Compound & Symmetry & Case & Theory & Remark & Result & experiment \\
\hline
MgPb2S3 & P-3m1 & Sb substituting for S (next to 3 Mg and 3 Pb), 1 in 12 & HSE06 hybrid DFT & - & calculated largest energy gap near the Fermi level 0.798 eV; calculated energy gap between occupied and unoccupied states 0.000 eV & - \\
Mg$_2$RuPt$_9$ & P4/mmm & Ir$_\text{Pt}$ defect (site 3 of 4), 1 in 18 & optB86b-vdW & - & average DOS within approximately ±0.4 eV of the Fermi level 0.967 states/eV per atom & - \\
(010)-oriented Ga$_4$NP$_2$As surface & Cm & 9.3 Å film & r2SCAN meta-GGA & - & calculated VBM–CBM gap 1.31 eV & - \\
MoIr$_3$ & P6$_3$/mmc & Zr$_\text{Ir}$ defect, 8.33% Zr & DFT (PBEsol) & - & average DOS within approximately ±0.4 eV of the Fermi level 0.671 states/eV per atom & - \\
(100)-oriented Ni$_3$Sb surface & I4/mmm & 5.5 Å film & PET-OMat-S (machine-learned potential) & - & surface formation energy 1.61 J m-2 & - \\
HfTaTi2Se8 & Cm & sheet, 1 layer & r2SCAN+SOC & doubtful: it includes the strain energy of another functional's geometry & formation energy -1.24 eV per atom & - \\
Cu3AsS4 & P-43m & Pd substituting for As, 1 in 4 & optB88-vdW & doubtful: it includes the strain energy of another functional's geometry & substitution energy 0.06 eV & - \\
AgBO2 & I-42d & - & DFT (PBEsol) & - & Hill shear modulus 83.57 GPa; Young's modulus (Voigt–Reuss–Hill average) 221.1 GPa; c$_{11}$ 339.1 GPa; c$_{12}$ 137.2 GPa; c$_{13}$ 164.1 GPa & - \\
ε-Fe$_5$Al$_8$ & - & Zn$_\text{Fe}$ defect (13-fold site), 1 in 10 & r2SCAN meta-GGA & - & substitution energy 0.70 eV & - \\
Sn$_3$Si$_2$GeN$_8$ & Cm & - & HLE16 & - & conduction-band effective mass 0.22 m0 & - \\
Cd$_2$Hg$_2$Mg$_3$Zn$_3$Se$_{10}$ & Pm & - & r2SCAN50 & - & optical transition energy (median) 8.611 eV & - \\
IrNi$_2$Ge & P4/mmm & neutral Va$_\text{Ge}$ defect, 32-atom cell & r2SCAN meta-GGA & - & spin polarization near the Fermi level -21.12 %; maximum site-projected spin moment 0.502 μ_B & - \\
TiTe & P4/nmm & - & HSE06+D3(BJ) & - & average DOS within approximately ±0.2 eV of the Fermi level 0.400 states/eV per atom; average v$_F$ 2.896 10⁵ m/s & - \\
MoPd8 & I4/mmm & - & r2SCAN meta-GGA & - & unit cell dimension a 8.276 Å; c lattice constant 3.922 Å; volumetric mass density 11.71 g cm⁻³; mean nearest-neighbour distance 2.702 Å; minimum nearest-neighbour distance 2.684 Å & - \\
(001)-oriented Ge surface & P4$_2$/mnm & 10.0 Å film, hydrogen-capped & PET-MAD-S 1.6+D3(BJ) (machine-learned potential) & - & surface formation energy with respect to the bulk and H$_2$ molecules 0.270 J m-2 & - \\
Sc5Bi & Cmmm & (010) surface, 7.0 Å film & DFT (PBEsol) & - & average DOS within approximately ±0.2 eV of the Fermi level 2.819 states/eV per atom & - \\
Ni$_3$GeSi & - & (11$\bar{2}$0)-oriented slab, about 8 Å thick (on the ordered crystal's own axes), with Ti for the outermost Ge & r2SCAN meta-GGA & - & work function Φ 4.84 eV & - \\
Y2TeS & P63/mmc & N substituting for S, 1 in 8 & DFT (PBEsol) & - & average DOS within approximately ±0.4 eV of the Fermi level 0.296 states/eV per atom & - \\
NaCu4Se4 & P-3m1 & - & PET-OMat-S (machine-learned potential) & - & c$_{11}$ 82.14 GPa; c$_{12}$ 48.47 GPa; c$_{13}$ 12.42 GPa; c$_{33}$ 76.71 GPa; c$_{44}$ -28.51 GPa; largest normal-mode wavenumber at the simulation cell's Brillouin-zone center 227.0 cm^-1 & - \\
TiIr2Ga & I4/mmm & (100) surface, 6.1 Å film & BLYP & doubtful: it includes the strain energy of another functional's geometry & surface formation energy 1.55 J m-2 & - \\
La2Ru5Si4 & Fmmm & - & DFT-LDA & doubtful: it includes the strain energy of another functional's geometry & formation energy -0.74 eV per atom & - \\
RhPd & P-3m1 & (0001) surface, 8.9 Å film & r2SCAN meta-GGA & - & mean nearest-neighbour distance 2.670 Å; slab thickness d between the centres of the outermost atoms 6.639 Å; minimum nearest-neighbour distance 2.622 Å & - \\
TiTa$_5$C$_3$ & R3 & Nb$_\text{Ta}$ defect (site 2 of 3), 1 in 20 & r2SCAN meta-GGA & - & unit cell dimension a 5.369 Å; c lattice constant 14.81 Å; mean distance between the dopant and its 3 nearest neighbours 2.195 Å; change in cell volume per atom 0.095 % & - \\
Rh6NiPt & Cmmm & - & r2SCAN+rVV10 & - & formation energy 0.01 eV per atom & - \\
θ-Al$_2$O$_3$ & C2/m & Re$_\text{Al}$ defect (4-fold site), 12.5% Re & HSE06 hybrid DFT & - & unit cell dimension a 11.23 Å; unit-cell edge length b 2.895 Å; c lattice constant 6.033 Å; mean distance between the dopant and its 4 nearest neighbours 2.016 Å; change in cell volume per atom 0.917 % & - \\
(11$\bar{2}$0)-oriented Ca$_2$TeCl$_2$ surface & P$\bar{3}$m1 & 9.0 Å film & HSE03 & - & CBM depth below vacuum 1.93 eV & - \\
Sc$_2$AgAl$_2$ & P4/mbm & - & HSE03 & - & average DOS within approximately ±0.4 eV of the Fermi level 0.581 states/eV per atom & - \\
Ti$_3$Mn$_5$ & Im$\bar{3}$m & - & r2SCAN meta-GGA & - & formation energy 0.06 eV per atom & - \\
(11$\bar{2}$0)-oriented TiCo$_2$P$_2$ surface & P$\bar{3}$m1 & 3.6 Å film & DFT (PBEsol) & - & surface formation energy 2.09 J m-2 & - \\
Sc$_5$HfZn$_6$ & - & (010)-oriented slab, about 14 Å thick ({110} on the underlying cubic axes), with Lu for the outermost Sc & HSE06 hybrid DFT & - & work function Φ 3.65 eV & - \\
V$_5$W$_2$Cr & I4/mmm & Mo$_\text{Cr}$ defect, 1 in 4 & r2SCAN meta-GGA & - & average DOS within approximately ±0.4 eV of the Fermi level 1.105 states/eV per atom & - \\
RhTe$_6$Cl$_3$ & R$\bar{3}$c & - & r2SCAN+D3(BJ) & - & unit cell dimension a 14.40 Å; c lattice constant 9.705 Å & a = 14.248 Å (single crystal, 293 K, single-crystal X-ray diffraction) \\